compound & space group & system & theory & remark & result & experimental value \\
\hline
orthorhombic Sc3SiTe2 & Immm, No. 71 & - & PET-OMAD-S (machine-learned potential) & - & formation energy -1.10 eV per atom & - \\
orthorhombic Pt2W & Cmcm, No. 63 & - & SevenNet-0 (machine-learned potential) & - & formation energy -0.39 eV per atom & - \\
orthorhombic O2Ti & Pna21, No. 33 & uniaxial strain ε = -2% along [010] & PBEsol & - & calculated band gap 3.31 eV & unstrained O2Ti (anatase, I41/amd): band gap = 3.2 eV \\
rhombohedral LaScSe2 & R3m, No. 160 & - & r2SCAN & doubtful & ab-plane electron-phonon resistivity at 300 K 35.80 μΩ-cm; c-axis ρ_e-ph at 300 K 74.41 μΩ-cm; EPC constant λ 0.164; 300 K electron mean free path 9.911 nm & - \\
monoclinic Ag2I4InNa & P2/m, No. 10 & - & PET-MAD-S 1.6 (machine-learned potential) & - & V/N 33.2 Å³ per atom & - \\
rhombohedral Bi2Ga2In3P3 & R3m, No. 160 & using the In3Ga2P3Sb2 cell parameters & PBEsol & - & ⟨d_NN⟩ 2.523 Å; average of the 4 shortest interatomic distances from the Bi site 2.791 Å & - \\
tetragonal HfMg3Y2 & P4/mmm, No. 123 & - & r2SCAN & - & C33 63.90 GPa; C44 59.72 GPa; VRH Poisson's ratio 0.260 & - \\
cubic AgCuHfIn & F-43m, No. 216 & - & PBEsol & - & formation energy -0.11 eV per atom & - \\
monoclinic AlF6Pt & C2/m, No. 12 & - & rVV10 & - & incompressibility 48 GPa & - \\
hexagonal BFe & P-6m2, No. 187 & - & CHGNet 0.3.0 (machine-learned potential) & - & frequency of the lowest Γ-point optical mode (negative values denote imaginary frequencies) 468.4 1/cm & - \\
trigonal O6SnTi2 & P-31m, No. 162 & - & SevenNet-l3i5 (machine-learned potential) & - & C44 105.3 GPa; VRH Poisson's ratio 0.291; v_L (polycrystal) 7.819 km/s; v_t (polycrystal) 4.244 km/s; Debye temperature derived from elastic moduli 631.0 K & - \\
Pt3Ag2Cu & P-3m1 & +1% uniaxial strain along [11-20] & r2SCAN & - & V/N 15.3 Å³ per atom & - \\
monoclinic ClK2N2 & C2/m, No. 12 & - & PBEsol & - & N(E) within ~0.4 eV of E_F 0.485 states/eV per atom & - \\
cinnabar (HgS) & P3221, No. 154 & (10-10)-plane biaxial strain: -1.5% & rev-vdW-DF2 & - & ΔE vs. the undeformed cell 1.516 meV per atom; half-trace of the in-plane stress tensor (compression negative) -0.668 GPa & - \\
orthorhombic BeCd3SeTe3 & Pmm2, No. 25 & - & r2SCAN-L & - & V/N 30.4 Å³ per atom & - \\
monoclinic HgMgSSe2Zn & Cc, No. 9 & - & r2SCAN+D4 & - & V/N 24.5 Å³ per atom & - \\
tetragonal CuP2Sn & I-42d, No. 122 & - & PBEsol & without LO-TO splitting & highest-frequency Γ mode without LO–TO splitting 336 1/cm & - \\
rhombohedral CdIn4P4Se & R3m, No. 160 & - & WC & - & m_e* 0.04 m₀ & - \\
tetradymite (Bi2STe2) & R-3m, No. 166 & - & r2SCAN+D3(BJ) & - & frequency of the lowest Γ-point optical mode (negative values denote imaginary frequencies) 36.00 1/cm; direction-averaged lattice contribution to the thermal conductivity at 300 K 2.040 W m-1 K-1; lattice contribution to the thermal conductivity normal to the c axis at 300 K 2.680 W m-1 K-1; phonon thermal conductivity along the c-axis at 300 K 0.761 W m-1 K-1; orientation-averaged phonon thermal conductivity at 300 K for isotopically pure material 2.046 W m-1 K-1 & - \\
orthorhombic CdCu2Se2SiTe2 & Fmm2, No. 42 & - & PBEsol & - & formation energy -0.23 eV per atom & - \\
tetragonal Ag3Pd & I4/mmm, No. 139 & using the Ag3Cu cell parameters & HSE06 & without LO-TO splitting & highest-frequency Γ mode without LO–TO splitting 186 1/cm & - \\
tetragonal AlNi2Pd & P4/mmm, No. 123 & uniaxial strain ε = -0.5% along [001] & rSCAN & - & net spin moment 0.20 μB per atom & - \\
hexagonal ScZn2 & P6/mmm, No. 191 & - & r2SCAN & - & V/N 17.1 Å³ per atom & - \\
rhombohedral Hf3SeTe2 & R32, No. 155 & - & HISS & without LO-TO splitting & highest-frequency Γ mode without LO–TO splitting 208 1/cm & - \\